Simulation summary

When an ordered Mg0.5Zn0.5O(10-10) slab [R-3m] (3.5 Å film) is calculated with PBE+D3(BJ), the ionization potential is 5.5 eV.
We ran PW91 on Ti2TaRu3 [Cmmm] (remark: doubtful) and found that its density of states within about 0.4 eV of the Fermi level is 0.589 states/eV per atom.
When a Hf2NbTi2C5(010) slab [Imm2] (4.5 Å film) is calculated with PBEsol (remark: doubtful), the density of states within about 0.2 eV of the Fermi level is 0.320 states/eV per atom.
We ran vdW-DF-cx on Nb substituting for Ti in TiPBr [Pmmn] (1 in 8) (remark: doubtful: the average over energy may be far from the value at the Fermi level itself, and can even change the other way) and found that its density of states within about 0.4 eV of the Fermi level is 0.287 states/eV per atom.
We ran PBE on a CsTlClI(110) slab [P4mm] (14.1 Å film) and found that its electron affinity is 2.0 eV.
When a two-dimensional (2D) nanosheet of TiW2Se3Te3 is calculated with PET-OMat-S (machine-learned potential) (remark: doubtful: the cell and its end members may not have kept one structure), the energy of mixing from TiSeTe and WSeTe as such sheets is 18.01 meV/atom.
We ran HSE06@PBE on a two-dimensional (2D) nanosheet of MoSeTe [R3m] (3 layers) and found that its computed band gap is 0.6 eV.
When YScAl2N4 [Cmmm] is calculated with PBEsol, the mean electron effective mass is 0.24 electron masses.
We ran SevenNet-l3i5 (machine-learned potential) on CdHgSTe [P3m1] and found that its shear modulus (Hill average) is 10.48 GPa, its Young's modulus (Hill average) is 28.73 GPa, its elastic constant C11 is 50.86 GPa, its elastic constant C12 is 33.03 GPa, its elastic constant C13 is 26.02 GPa and its elastic constant C33 is 62.04 GPa.
Experimentally, bulk AlP (F-43m) has a band gap of 2.45 eV (300 K, indirect). When a zinc-blende aluminum phosphide(110) slab [F-43m] (9.7 Å film) is calculated with PBEsol+D3, the computed band gap is 1.0 eV.
In the lab, Si (Fd-3m) shows a volume of 20.02 Å³/atom (300 K, diffraction). We ran SevenNet-l3i5 (machine-learned potential) on diamond cubic Si [Fd-3m] and found that its volume is 20 Å³ per atom.
We ran PET-OMAD-S (machine-learned potential) on B20 AlPt [P213] and found that its volume is 14 Å³ per atom.